Simulation summary

Experimentally, C7H7N5O2S (P-1) at ambient pressure has a volume of 10.99 Å³/atom (296 K, diffraction). Within rVV10, C7H7N5O2S (space group P-1) (at 1.5 GPa) is found to have a volume of 9.6 Å³ per atom.